CoC34O4 (R-3m): theory against experiment

### Volume
| source | value | notes |
|---|---|---|
| r²SCAN+rVV10 | 11.46 Å³/atom | calculated |
| expt. | 11.81 Å³/atom | 90 K, diffraction |